Simulation summary

1. TlSe-type TlInS2 (I4/mcm, tetragonal): hybrid DFT (HSE06) computed minimum direct band gap 1.510 eV [experiment: TlInS2 (layered, C2/c): smallest direct gap = 2.58 eV (10 K, absorption and reflection spectroscopy)]
2. BAs (P-6m2, hexagonal): GFN1-xTB (tight binding) computed minimum direct band gap 0.495 eV [experiment: BAs (F-43m): smallest direct gap = 4.12 eV (298 K, ellipsometry)]
3. diamond (C), +1.6% uniaxial strain along [001]: DFT (r2SCAN) computed minimum direct band gap 5.645 eV [experiment: unstrained C (diamond, Fd-3m): smallest direct gap = 7.3 eV (298 K)]
4. antifluorite Na2Se (Fm-3m), +3% uniaxial strain along [001]: GW (G0W0@PBE) computed minimum direct band gap 3.552 eV
5. ScGaN2 (P3m1): DFT (r2SCAN) computed minimum direct band gap 2.763 eV
6. zircon-type CaCrO4: DFT (r2SCAN) computed minimum direct band gap 2.451 eV
7. rock-salt SrSe: GW (G0W0@LDA) computed minimum direct band gap 3.954 eV [experiment: smallest direct gap = 4.47 eV (NaCl structure, 2 K, at X)]
8. 2H-ZnS, +0.75% biaxial strain in the (0001) plane: HSE06@PBE computed minimum direct band gap 3.471 eV [experiment: unstrained ZnS (2H, P63mc): band gap = 3.91 eV (2 K, gap at Gamma)]
9. Cd2HgSSe2 (I-4m2): DFT (r2SCAN) computed minimum direct band gap 0.531 eV
10. rutile SnO2 (P42/mnm, tetragonal), -1.5% biaxial strain in the (001) plane: GW (G0W0@PBE) computed minimum direct band gap 2.624 eV [experiment: unstrained SnO2 (P42/mnm): band gap = 3.54 eV]
11. stishovite (SiO2) (P42/mnm), at 2 GPa: DFT (LDA) computed minimum direct band gap 5.779 eV [experiment: SiO2 (P42/mnm) at ambient pressure: optical gap = 8.75 eV (single crystal, 290 K, optical absorption threshold)]
12. zinc-blende BP, -0.5% uniaxial strain along [110]: hybrid DFT (HSE06) computed minimum direct band gap 4.293 eV [experiment: BP (F-43m): smallest direct gap = 4.25 eV (film, photo- and electroreflectance)]